DFT results

At the r2SCAN meta-GGA level, BCo (#62) shows a cell volume per atom of 7.5 Å³/atom. In experiments on it, the volume is 7.86 Å³/atom (diffraction). According to vdW-DF3-opt2, Ta (#229) has a longitudinal wave velocity v$_l$ of 4.16 km/s, a shear-wave speed of 1.95 km/s and a θ$_D$ of 250 K. In experiments on it, the longitudinal speed of sound is 4100 m/s, or 4.1 km/s (bcc), the transverse speed of sound is 2.09 km/s and the Debye temperature is 240 K (bcc). At the vdW-DF2 level, B$_3$Ca$_5$FO$_9$ (#8) shows a cell volume per atom of 13.2 Å³/atom. When it is measured, the volume is 12.59 Å³/atom (diffraction). At the rVV10 level, demicheleite-(Br) (BiSBr) (Pnma) shows a lattice constant a of 8.297 Å, a b-axis lattice constant of 4.128 Å and a unit-cell parameter c of 9.893 Å. In experiments on it, a = 8.155, b = 4.064, c = 9.86 Å (powder X-ray diffraction, on the paper's own axes). According to PBE0, C40 NbSi$_2$ (#180) has a lattice constant a of 4.774 Å and a unit-cell parameter c of 6.562 Å. Measurements on NbSi2 (P6222) find a = 4.79, c = 6.58 Å (C40). At the r2SCANh level, Cs2SnI6 (Fm-3m) shows a calculated E$_g$^dir of 1.03 eV. At the revTPSS level, B$_6$Ba (#221) shows an elastic tensor component C$_{33}$ of 396 GPa, an elastic tensor component C$_{44}$ of 112 GPa and an elastic tensor component C$_{66}$ of 112 GPa. At the RPBE level, alpha-B$_3$BiO$_6$ (#5) (remark: it relaxed far from the starting structure) shows a total (electronic + ionic) dielectric constant of 8.3. Measurements on it find a static permittivity of 12 (α, single crystal, 298 K, eps11 component, constant stress, impedance method). According to HSE06 hybrid DFT, quartz-type AsGaO$_4$ has a compression modulus of 35 GPa. At the DFT-LDA level, joegoldsteinite (Cr$_2$MnS$_4$) shows an E$_f$ of -0.59 eV atom⁻¹. At the r2SCAN0 level, brownmillerite Co$_2$O$_5$Sr$_2$ (#46) shows an E$_f$ of -2.30 eV atom⁻¹. At the r2SCAN0 level, alpha-AlC$_2$Ti$_3$ shows an elastic tensor component C$_{33}$ of 354 GPa, an elastic tensor component C$_{44}$ of 143 GPa and an elastic tensor component C$_{66}$ of 172 GPa. At the r2SCAN meta-GGA level, O$_6$SrTa$_2$ (#62) shows a calculated band gap E$_g$ of 3.80 eV. Measurements on it find a band gap of 4.4 eV (orthorhombic). According to DFT (PBE), CaCuO$_7$P$_2$ (#14) has a total (electronic + ionic) dielectric constant of 9.2. Experiment gives it a static permittivity of 9.8 (monoclinic, ceramic, LCR meter). At the LAK level, GdFe3(BO3)4 (R32) shows a lattice constant a of 9.610 Å and a unit-cell parameter c of 7.674 Å. Measurements on GdFe3(BO3)4 (R32) find a = 9.52, c = 7.544 Å (trigonal huntite type, single crystal, 293 K, hexagonal setting, single-crystal X-ray diffraction). At the r2SCAN meta-GGA level, rock salt BrLi (#225) shows a lattice constant a of 5.483 Å. When it is measured, a = 5.501 Å (NaCl structure, 299 K). At the RPBE level, columbite-(Mn) (MnNb$_2$O$_6$) (remark: in its own antiferromagnetic order) shows a net spin moment of 0.00 μ_B/atom. According to G0W0@r2SCAN, AsI$_3$ (#148) (on the r2SCAN+rVV10 structure) has a calculated band gap E$_g$ of 3.13 eV. As measured, it has a band gap of 2.54 eV (single crystal, linear extrapolation to 0 K). According to B3LYP, Ge$_3$Ta$_5$ (#140) has an E$_f$ of -0.32 eV atom⁻¹. At the BLYP level, FeO$_4$V$_2$ (#227) shows a compression modulus of 170 GPa. According to r2SCAN+rVV10, BaF$_4$Fe (#36) has a lattice constant a of 4.300 Å, a b-axis lattice constant of 14.683 Å and a unit-cell parameter c of 5.621 Å. Measurements on it find a = 4.24, b = 14.873, c = 5.834 Å (diffraction, on the paper's own axes). At the r2SCAN0 level, Cd4As2I3 (Pa-3) (on the r2SCAN+rVV10 structure) shows a calculated band gap E$_g$ of 3.11 eV. At the r2SCAN+U level, Cu$_4$O$_3$ (#141) shows a lattice constant a of 5.789 Å and a unit-cell parameter c of 9.942 Å. Experiment gives it a = 5.837, c = 9.932 Å (diffraction). At the r2SCAN+rVV10 level, CCr$_2$Ge MAX phase shows a net spin moment of 0.12 μ_B/atom. According to HSE06 hybrid DFT, Magnéli phase O$_7$V$_4$ (on the r2SCAN+U structure) has a calculated band gap E$_g$ of 1.57 eV. Measurements on O7V4 (P-1) find a band gap of 0.15 eV. At the DFT-LDA level, β-RuP4 (P-1) shows a calculated E$_g$^dir of 1.25 eV. When it is measured, the band gap is 0.64 eV (h, triclinic, powder, 400 to 550 K, thermal gap, twice the resistivity activation energy, resistivity vs temperature). At the vdW-DF2 level, hexagonal GePd$_2$ (#189) shows a cell volume per atom of 17.2 Å³/atom. According to HSE06 hybrid DFT, alpha-CuN$_3$ (on the r2SCAN structure) has a calculated band gap E$_g$ of 2.34 eV. Experimentally, it has a band gap of 4.17 eV. According to B3LYP, antifluorite K$_2$Se (on the r2SCAN+rVV10 structure) has a calculated E$_g$^dir of 3.56 eV. At the vdW-DF2 level, CsLu$_7$Se$_{11}$ (#64) shows a calculated E$_g$^dir of 1.77 eV. According to vdW-DF3-opt2, O$_2$Sb (#33) has a lattice constant a of 5.496 Å, a b-axis lattice constant of 4.860 Å and a unit-cell parameter c of 11.856 Å. Experimentally, it has a = 5.436, b = 4.81, c = 11.76 Å (diffraction, on the paper's own axes). According to HSEsol, Sr-åkermanite (MgO$_7$Si$_2$Sr$_2$) has a calculated E$_g$^dir of 6.60 eV.